Si2CGe in P3m1 by PBE+D3(BJ) -> DOS within ~0.2 eV of EF 0.213 states/eV per atom
δ′-Ti₂N(100) surface, 10.3-Å-thick slab by DFT (r2SCAN) -> surface formation energy 2.0 J/m²
orthorhombic PtSi in Pnma, (100) surface, 14.0 Å film by DFT (PBE) (remark: doubtful: it includes the strain energy of another functional's geometry) -> surface formation energy 1.4 J/m²
In₂AsO₅ in No. 2 by DFT (PBE) -> bulk modulus 74 GPa
LiAg₂Ge(110) surface in No. 225, 4.5-Å-thick slab by DFT (PBEsol) -> DOS within ~0.2 eV of EF 0.341 states/eV per atom
MoGeSi(110) surface in No. 12, 12.0-Å-thick slab by DFT (PBEsol) -> work function Φ 5.0 eV
Cu₃Sn in No. 194 by DFT (PBEsol) -> atomic volume 14 Å3/atom; vs experimental value: Cu3Sn (Cmcm): volume = 14.29 Å³/atom (293 K, diffraction)
rock-salt ScS(001) surface in No. 225, 12.9-Å-thick slab by DFT (PBE) (remark: doubtful: it includes the strain energy of another functional's geometry) -> surface formation energy 0.4 J/m²
CdI2-type CoO₂, two-dimensional crystal, layer count 2 by rev-vdW-DF2 -> DOS within ~0.2 eV of EF 0.842 states/eV per atom, electron spin polarization in an energy window around EF -56.53 %, maximum spin magnetic moment on a single atom 0.637 Bohr magnetons
Mg₆CdZnO₈ in No. 123, neutral Mg vacancy defect (Vac_Mg) (site 1 of 3), cell size N_atoms = 32 by PW91 (remark: doubtful: the moment doesn't fit the electron count, so bands are partly filled on this k-mesh) -> total magnetic moment per cell 1.46 Bohr magnetons, maximum spin magnetic moment on a single atom 0.143 Bohr magnetons
SnGe₂CSi₈ in No. 8 by PET-OMat-S (machine-learned potential) -> formation energy from the elements 0.2 eV/atom
Cd3SSe2 in P-3m1, (11-20) surface, 5.9 Å film by RPBE -> work function Φ 4.6 eV
Zr3VN4 in Cmmm by hybrid DFT (HSE06) -> computed band gap 0.0 eV
MoReS4 in P-1, P substituting for S (site 3 of 4), 1 in 16 by DFT (LDA) (remark: doubtful: it includes the strain energy of another functional's geometry) -> energy of substitution 0.6 eV
BaCoFeAs2 in I-4m2, (100) surface, 3.9 Å film by DFT (PBEsol) (remark: doubtful) -> work function Φ 4.3 eV
YPbPS in No. 123 by PET-OMAD-S (machine-learned potential) -> isotropic shear modulus μ (Hill approximation) 36.52 GPa, polycrystalline Young's modulus (Hill) 93.92 GPa, C11 126.8 GPa, C12 76.26 GPa, C13 25.20 GPa, C33 152.4 GPa
Li2SiO3 in Cmc21, (110) surface, 4.6 Å film by r2SCAN+D4 (remark: doubtful: it includes the strain energy of another functional's geometry) -> surface formation energy 1.8 J/m²
ordered Si₀.₅Ge₀.₅ in No. 156, Sb on the Ge site (Sb_Ge) (next to 4 Si), 1-in-16 replacement by DFT (r2SCAN) (remark: doubtful: it includes the strain energy of another functional's geometry) -> energy of substitution 1.1 eV
Cd2V2O7 in C2/m, (110) surface, 10.9 Å film by DFT (PBEsol) -> conduction band minimum below the vacuum level 4.6 eV
TiSi in No. 65 by MACE-MPA-0 (machine-learned potential) -> atomic volume 14 Å3/atom
In₂Ga₂AlP₅ in No. 8 by DFT (PBEsol) -> reciprocal of the direction-averaged inverse hole effective mass 0.217 m_e, isotropic shear modulus μ (Hill approximation) 41.67 GPa, polycrystalline Young's modulus (Hill) 105.9 GPa
Tl4O3 in P21/m, sheet, 2 layers by DFT (LDA) -> conduction band minimum below the vacuum level 3.9 eV
Al2NP in P3m1, (11-20) surface, 5.2 Å film by DFT (r2SCAN) -> conduction band minimum below the vacuum level 3.7 eV
KBi2 in I41/amd by DFT (PBE) -> atomic volume 38 Å3/atom
Y₂TaNbO₈ in No. 21 by DFT (PBE) (remark: doubtful) -> reciprocal of the direction-averaged inverse hole effective mass 2.888 m_e
HgZnS2 in P63mc, Au substituting for Hg, 1 in 8 by DFT (r2SCAN) (remark: doubtful: the moment doesn't fit the electron count, so bands are partly filled on this k-mesh) -> total magnetic moment per cell 0.778 Bohr magnetons, maximum spin magnetic moment on a single atom 0.176 Bohr magnetons
CuPt-ordered GaP₀.₅As₀.₅ by PET-OMat-S (machine-learned potential) -> formation energy from the elements -0.4 eV/atom
RbAlF₄ in No. 127 by PET-MAD-S 1.6 (machine-learned potential) -> maximum zone-centre phonon frequency ω_max of the modelled cell 675.8 cm⁻¹
AlGa₂P₃O₁₂ in No. 5 by SevenNet-0 (machine-learned potential) -> bulk modulus 33 GPa
ordered AlSe₀.₅S₀.₅ in No. 160, two-dimensional crystal, 1 layer thick by optB88-vdW (remark: doubtful: it includes the strain energy of another functional's geometry) -> formation energy from the elements -0.9 eV/atom
SiC in No. 160, neutral Li interstitial (Liᵢ), 54-atom supercell at +2% equibiaxial strain parallel to (111), C-rich growth conditions by MACE-MPA-0+D3(BJ) (machine-learned potential) -> E_form 0.9 eV
ordered Ta₀.₅Nb₀.₅C in No. 166, W on the Ta site (W_Ta), 1-in-8 replacement by DFT (r2SCAN) -> a-axis lattice constant 3.159 Å, lattice constant c 30.95 Å, mean distance between the dopant and its 6 nearest neighbours 2.221 Å, per-atom volume change ΔV/V0 -0.468 %